Computed values

Crystal & Symmetry & System & expt. & Theory & Result \\
\hline
ZrTaGe2Si2 & C2 & - & - & vdW-DF-cx & DOS near E$_F$ (about ±0.2 eV) 0.271 states/eV per atom \\
PdNi$_6$ & Immm & +1.6% biaxial strain in (010), no Poisson relaxation & - & GGA-PBEsol & mean distance to the closest neighbouring atom 2.466 Å; shortest Ni–neighbor distance in the first coordination shell 2.445 Å; longest Ni bond length in the first coordination shell 2.862 Å \\
CuAu-ordered In$_{0.5}$Ga$_{0.5}$P & - & - & - & PW91 & lowest zone-centre optic mode frequency (negative when imaginary) 81.01 cm-1 \\
Mn$_2$ZrTiO$_6$ & R3 & - & - & DFT-LDA & V/N 10.8 Å3/atom \\
GeWO$_5$ & I4mm & at 1.5 GPa & - & GGA-PBE & calculated bandgap 1.83 eV \\
wurtzite LiCl & - & - & LiCl (Fm-3m): electronic permittivity 2.75 & GGA-PBE & lowest zone-centre optic mode frequency (negative when imaginary) 74.79 cm-1; direction-averaged optical dielectric constant 2.448 \\
AlBP$_2$ & P-6m2 & - & - & PBE+D3(BJ) & V/N 19.3 Å3/atom \\
wurtzite AlSb & - & - & - & r²SCAN & C$_{33}$ 119.2 GPa; C$_{44}$ 25.74 GPa \\
face-centered cubic Au & - & - & volume 16.88 Å³/atom (293 K, diffraction) & SCAN & V/N 17.1 Å3/atom \\
ScGe2SbTe5 & P3m1 & - & - & SCAN & reciprocal of the direction-averaged inverse hole effective mass 0.104 m₀ \\
KLaSn$_2$O$_6$ & Amm2 & ε$_{biax}$ = -1% in the (010) plane & - & GGA-PBE & electron effective mass m* 0.20 m₀ \\
Rb$_2$HgF$_4$ & I4/mmm & at 0.5 GPa & - & PET-OMAD-S (machine-learned potential) & V/N 20.2 Å3/atom \\
Nb$_2$VN$_3$ & Immm & at 1.5 GPa & - & GGA-PBEsol & unit-cell parameter a 3.023 Å; b 4.302 Å; c 9.089 Å; D$_{calc}$ 7.832 g cm⁻³; mean distance to the closest neighbouring atom 2.112 Å; shortest V–neighbor distance in the first coordination shell 2.071 Å \\
La$_2$Co$_3$ & Cmce & ε$_{biax}$ = +1% in the (001) plane & La2Co3 (Cmce): a = 4.853, b = 10.35, c = 7.801 Å (on the paper's own axes) & GGA-PBEsol & unit-cell parameter a 4.739 Å; b 10.23 Å; c 7.517 Å; D$_{calc}$ 8.286 g cm⁻³; mean distance to the closest neighbouring atom 2.579 Å; shortest La–neighbor distance in the first coordination shell 2.875 Å \\
Ba$_2$TiSnO$_6$ & Fm-3m & - & - & GGA-PBEsol & unit-cell parameter a 8.094 Å; D$_{calc}$ 6.729 g cm⁻³; mean distance to the closest neighbouring atom 2.160 Å \\
Zr3Si3N8 & R3 & - & - & GGA-PBEsol & D$_{calc}$ 4.788 g cm⁻³; mean distance to the closest neighbouring atom 1.811 Å; unit-cell parameter a 9.181 Å; c 6.699 Å \\